Formula & Space group & Functional & Result & experimental value \\
\hline
Li2AgBiO4 & P2/m & DFT (r2SCAN) & cell volume per atom 14.5 Å3/atom & - \\
NaBaAgC4 & R3m & DFT (r2SCAN) & cell volume per atom 27.1 Å3/atom & - \\
CaPt(CN)2 & Cmcm & DFT-PBEsol & calculated density 4.74 g/cm³; density of states at the Fermi level 0.07 per eV per atom & - \\
zinc(II) fluoride (ZnF2) & P-3m1 & r2SCAN+U+rVV10 & magnetization M 0.00 μB per atom & - \\
LiMnO2 & Cm & r2SCAN+U+rVV10 & largest atomic magnetic moment 3.27 μ_B; magnetization 0.00 T; energy by which FM order is favored over the best competing order -48.4 meV per magnetic atom & LiMnO2 (Pmmn): ordered moment 3.69 μB (for Mn, at 11 K, by neutron diffraction, on a powder) \\
SrCuSi2O6 & I4/m & DFT (r2SCAN) & cell volume per atom 13.3 Å3/atom & - \\
RbLi2Au2 & I4/mmm & DFT (r2SCAN) & magnetization M 0.00 μB per atom & - \\
LaNi4Zn & P-6m2 & DFT (r2SCAN) & cell volume per atom 14.5 Å3/atom & - \\
FeCrNb2O8 & P2 & r2SCAN+U & calculated density 5.40 g/cm³; decomposition energy (negative if stable) -1 meV per atom & - \\
LiGeI3 & P3m1 & r2SCAN+D4 & calculated density 4.38 g/cm³; decomposition energy (negative if stable) 47 meV per atom & - \\
CsLuHf2O6 & P-31m & hybrid DFT (HSE06) & calculated band gap 5.88 eV & - \\
VBr2Cl & Fddd & r2SCAN+U+rVV10 & magnetization M 0.00 μB per atom & - \\
MnRhH2 & R-3m & DFT (r2SCAN) & calculated density 7.88 g/cm³; decomposition energy (negative if stable) 73 meV per atom; cohesive energy E_c 3.47 eV/atom; density of states at the Fermi level 0.26 per eV per atom & - \\
Cs2AgAuF6 & P4/mmm & r2SCAN+rVV10 & calculated density 6.46 g/cm³; cohesive energy E_c 3.40 eV/atom; density of states at the Fermi level 0.183 per eV per atom & - \\
EuRh3B2 & P6/mmm & DFT-PBE & K_0 193 GPa & - \\
ZnFeInO4 & R3m & r2SCAN+U & energy gain of the lowest magnetic state found (collinear or noncollinear) over the trial's own order 13.4 meV per magnetic atom; energy gain of noncollinear order at fixed geometry 17.5 meV per magnetic atom; angle between the closest noncollinear magnetic moments 120 deg; noncollinear (NCL) energy gain ΔE vs. the lowest collinear (CL) state 13.4 meV per magnetic atom; energy gain of noncoplanar order over the lowest coplanar or collinear state 0.0 meV per magnetic atom; ΔE = E(FM) − E(lowest order, noncollinear included) 210 meV per magnetic atom & - \\
α-potassium aluminium hydride & - & DFT (r2SCAN) & calculated density 1.28 g/cm³; decomposition energy (negative if stable) -40 meV per atom; cohesive energy E_c 2.57 eV/atom & density 1.24 g/cm³ \\
vanadium(IV) chloride (VCl4) & P-43m & r2SCAN+rVV10 & E_f -1.45 eV/atom & - \\
SrCa & Pm-3m & DFT-PBE & calculated density 2.22 g/cm³; decomposition energy (negative if stable) 26 meV per atom; cohesive energy E_c 1.73 eV/atom; density of states at the Fermi level 1.64 per eV per atom & - \\
TlIrSe2 & R-3m & DFT (r2SCAN) & cell volume per atom 23.2 Å3/atom & - \\
Sc2S3-type lutetium sesquiselenide & - & DFT-PBEsol & calculated smallest valence-to-conduction band separation at the same k-point 0.99 eV & - \\
dysprosium(III) oxide (Dy2O3) & R-3c & DFT (r2SCAN) & calculated density 8.54 g/cm³; decomposition energy (negative if stable) 49 meV per atom & Dy2O3 (Ia-3): density 8300 kg/m³ \\
antiperovskite Sr3SbN & - & hybrid DFT (HSE06) & calculated band gap 0.95 eV & optical gap 1.15 eV (at an unstated temperature, by diffuse reflectance, on a powder) \\
SrNb2O4 & Pmc2_1 & DFT-PBE & calculated density 5.86 g/cm³; decomposition energy (negative if stable) 26 meV per atom; cohesive energy E_c 6.63 eV/atom & - \\